Calculated properties

Ti8O13 [R-3] was studied in DFT (PBE), where its volume equals 11.7 Å³/atom. Within DFT (PBEsol), IrTe2 [Pnnm] is found to have a volume of 23.9 Å³/atom. As measured, IrTe2 (C2) has a volume of 23.77 Å³/atom (100 K, diffraction). SiGe [P3m1] (under uniaxial strain of +1.5% in the [0001] direction) was studied in SCAN, where its volume equals 21.6 Å³/atom. TiSi2GeO8 [P-1] (at 8 gigapascals) was studied in DFT (PBEsol) (remark: doubtful), where its mean electron mass equals 2.00 m_e. Within DFT (PBEsol), InGaN2 [P3m1] is found to have a lattice constant a of 3.353 Å, a lattice constant c of 22.02 Å, a density of 6.585 g/cm³ and a mean distance to the nearest neighbour of 2.018 Å. Within DFT (LDA), LaCu2Ge2 [I4/mmm] is found to have a density of states within about 0.2 eV of the Fermi level of 0.279 states/eV per atom. Within SevenNet-l3i5 (machine-learned potential), Y2AuO4 [I4/mmm] is found to have an energy of formation of -2.36 eV/atom. Hg2SSe [P3m1] was studied in DFT (LDA), where its energy of formation equals -0.21 eV/atom. Within PW91, MoSeTe [P-6m2] (remark: doubtful) is found to have a hole mass (harmonic mean over directions) of 0.963 m_e. A 2D sheet of HfZrS2Se2 (in-plane ε_xx = ε_yy = +2%) was studied in DFT (PBE), where its energy relative to the unstrained cell equals 8.049 meV/atom and its mean in-plane stress, positive in tension equals 1.592 N/m. Within WC, Sn3Si [P-4m2] is found to have an energy of formation of 0.11 eV/atom. Within r2SCAN+D3(BJ), WReS2Se2 [P3m1] is found to have a density of states within about 0.2 eV of the Fermi level of 0.603 states/eV per atom.